Simulation summary

Calculations on diamond (C) with PBE yield a lattice parameter a of 3.572 Å, a density ρ of 3.502 g/cm3, a mean nearest-neighbour distance of 1.547 Å and an average distance from C to its 4 nearest neighbors of 1.547 Å. In the lab, it shows a = 3.566 Å (diamond) and a density of 3.514 g/cm³ (diamond, calculated from X-ray cell). Calculations on a Pb atom occupying an Al lattice site (site 4 of 4) in rhombohedral Al4Ga3P5As2 (R3m, no. 160) (dopant: Pb, 8.33%) with PBEsol yield a lattice parameter a of 3.930 Å, a c of 67.17 Å, a ⟨dNN⟩ (dopant site, 4-fold coordination) of 2.674 Å and a per-atom volume change ΔV/V0 of 1.807 %. Calculations on Mg2Sc (P63/mmc) with r2SCAN yield a lattice parameter a of 3.238 Å, a c of 15.64 Å, a density ρ of 2.187 g/cm3, a mean nearest-neighbour distance of 3.202 Å and a min. internuclear distance of 3.196 Å. With PBEsol, we obtain for a Mg atom occupying an Al lattice site in rocksalt AlN (1/16 substitution) a lattice parameter a of 4.061 Å, a ⟨dNN⟩ (dopant site, 6-fold coordination) of 2.100 Å and a per-atom volume change ΔV/V0 of 1.178 %. Calculations on diamond-cubic Ge (Fd-3m, no. 227) with PBEsol yield a lattice parameter a of 5.676 Å, a density ρ of 5.276 g/cm3, a mean nearest-neighbour distance of 2.458 Å and an average distance from Ge to its 4 nearest neighbors of 2.458 Å. In experiments on it, a = 5.646 Å (298 K) and the density is 5.33 g/cm³ (300 K). With PBE+D3(BJ), we obtain for a Nb atom occupying a Hf lattice site in trigonal HfTaS3Se (P3m1, no. 156) (1/4 substitution) a lattice parameter a of 3.457 Å, a c of 11.68 Å, a ⟨dNN⟩ (dopant site, 6-fold coordination) of 2.479 Å and a per-atom volume change ΔV/V0 of -2.312 %. Calculations on a Na atom occupying a Hf lattice site (next to 6 Hf, 2 Nb and 4 Sc) in orthorhombic ScHf2Nb (Pmm2, no. 25) (dopant: Na, 12.5%) with PBE yield a lattice parameter a of 3.136 Å, a b-axis length of 4.980 Å, a c of 5.549 Å, a ⟨dNN⟩ (dopant site, 12-fold coordination) of 3.158 Å and a per-atom volume change ΔV/V0 of 0.505 %. Calculations on C14 ScMn2 with PBEsol yield a lattice parameter a of 4.828 Å, a c of 7.936 Å, a density ρ of 6.420 g/cm3, a mean nearest-neighbour distance of 2.527 Å and a min. internuclear distance of 2.352 Å. In experiments on ScMn2 (P63/mmc), a = 5.032, c = 8.253 Å (powder). Calculations on orthorhombic In4P3As (Amm2, no. 38) with PBEsol yield a lattice parameter a of 4.193 Å, a b-axis length of 8.384 Å and a c of 11.84 Å. Calculations on trigonal GeSi4C (P3m1, no. 156) with PBEsol yield a lattice parameter a of 3.604 Å, a c of 9.032 Å, a density ρ of 3.219 g/cm3, a mean nearest-neighbour distance of 2.131 Å and a min. internuclear distance of 1.900 Å. With PBE+D3(BJ), we obtain for trigonal InGa3TeSe3 (P3m1, no. 156) a lattice parameter a of 3.903 Å and a c of 16.38 Å. Calculations on Ga substituting for Si in TaIrSi (Pnma) (25% Ga) with r2SCAN yield a lattice parameter a of 6.411 Å, a b-axis length of 3.816 Å, a c of 7.321 Å, a ⟨dNN⟩ (dopant site, 9-fold coordination) of 2.622 Å and a per-atom volume change ΔV/V0 of 1.380 %. Calculations on α-quartz SiO2 with PBE yield a lattice parameter a of 5.018 Å, a c of 5.507 Å, a density ρ of 2.492 g/cm3, a mean nearest-neighbour distance of 1.624 Å and a min. internuclear distance of 1.624 Å. As measured, it has a = 4.913, c = 5.405 Å (α-quartz) and a density of 2.65 g/cm³ (α-quartz (low quartz)). With r2SCAN, we obtain for rhombohedral Pb3Sn2SSe4 (R3m, no. 160) a lattice parameter a of 4.291 Å and a c of 52.96 Å. With r2SCAN, we obtain for tetragonal RuIrO4 (P-42_1m, no. 113) a lattice parameter a of 4.493 Å and a c of 6.294 Å. Calculations on substitutional Zn in fcc Cu (1/27 substitution) with PBEsol yield a lattice parameter a of 3.565 Å, a ⟨dNN⟩ (dopant site, 12-fold coordination) of 2.531 Å and a per-atom volume change ΔV/V0 of 0.559 %.